crystal, symmetry, system, theory, remark, volume [Å³ per atom], measured
silver dicyanamide, "Pnma, No. 62", -, r²SCAN, -, 14.5, volume 14.53 Å³/atom (diffraction)
Cr2KO8RbSr, "R3m, No. 160", -, GGA-PBEsol, -, 15.3, -
ordered Y3Sc0.5Al0.5N4, "P2/m, No. 10", -, r2SCAN+rVV10, -, 13.4, -
AlV5, "C2/m, No. 12", -, PET-OMat-S (machine-learned potential), -, 13.8, -
IrTi4Zr, "C2/m, No. 12", -, r²SCAN, -, 17.3, -
CSc6, "P-31m, No. 162", -, HSE, -, 22.4, -
WCo2Zn, P4/mmm, -0.8% biaxial strain in the (001) plane, SevenNet-l3i5 (machine-learned potential), doubtful: it relaxed to a cell whose proportions differ from the given one's by over 8%, 12.5, -
Pr2MnIr2, C2/m, -, PET-OMat-S (machine-learned potential), -, 21.9, -
orthorhombic PdSn, -, uniaxial strain ε = +0.75% along [100], PET-MAD-S 1.6 (machine-learned potential), -, 19.6, unstrained PdSn (Pnma): volume 18.74 Å³/atom (diffraction)
zinc selenide, "R3m, No. 160", -, MS2, -, 22.5, ZnSe (F-43m): volume 22.55 Å³/atom (diffraction)
LiTiIrSn, F-43m, -, PET-OMat-S (machine-learned potential), -, 15.7, -
Cs2AgBiCl6, I4/mmm, -, PET-MAD-S 1.6+D3(BJ) (machine-learned potential), -, 31.0, "Cs2AgBiCl6 (Fm-3m): volume 31.43 Å³/atom (293 K, diffraction)"
S, P3121, -, GGA-PBEsol, doubtful, 24.9, "S (Fddd): volume 25.76 Å³/atom (298 K, diffraction)"
SrAu2In2, P4/nmm, -, MS1, -, 24.8, "SrAu2In2 (Pnma): volume 24.10 Å³/atom (273 K, diffraction)"
Br2PPb4Sb, "P2/m, No. 10", -, vdW-DF2, -, 35.4, -
C5H4F2OS2, "C2/c, No. 15", +0.5% (100) biaxial strain, r2SCAN+rVV10, -, 12.6, -
C3NbTi5, "P31m, No. 157", -, GGA-PBEsol, -, 13.0, -
AgF6Rb, "R-3m, No. 166", -, optB88-vdW, -, 16.2, -
ordered Sb2Se0.5Te2.5, "Imm2, No. 44", pressurized to 4.5 GPa, r2SCAN-L, -, 28.7, -
GaMgPd6, "P4/mmm, No. 123", -, GGA-PBEsol, -, 14.6, -
VW, Pm-3m, -, MACE-MPA-0 (machine-learned potential), -, 14.7, -
cadmium selenide, "P42/mnm, No. 136", +3% (100) biaxial strain, Stillinger-Weber (force field), -, 31.0, unstrained CdSe (P63mc): volume 28.05 Å³/atom (diffraction)
O2PdRh, "R-3m, No. 166", uniaxial strain ε = -0.8% along [0001], MACE-MPA-0 (machine-learned potential), -, 12.6, -
CsPrS2, "R-3m, No. 166", pressurized to 1 GPa, PBEsol+U, doubtful: the cell isn't fully relaxed, 29.6, -
O4OsRb3, "I4/mmm, No. 139", -, GGA-PBEsol, -, 19.7, -
BaMoSe3, Pm-3m, -, GGA-PBEsol, -, 24.7, -
Cd6S2SeTe3, P3m1, -, r²SCAN, -, 30.8, -
C2N2Ti5W3, "C2, No. 5", -, PET-OMat-S (machine-learned potential), -, 12.7, -
Al3Fe4Mn, "P4/mmm, No. 123", uniaxial strain ε = -1% along [001], GGA-PBEsol, -, 11.1, -
Al11Ti5, "P4mm, No. 99", uniaxial strain ε = +3.6% along [110], r²SCAN, -, 16.0, -
Ga2Se2Te, "I41md, No. 109", +0.75% (001) biaxial strain, GGA-PBEsol, -, 28.5, unstrained Ga2Se2Te (I41md): volume 28.26 Å³/atom (diffraction)
S2Sb2Te, "I4/mmm, No. 139", -, GGA-PBEsol, -, 24.6, -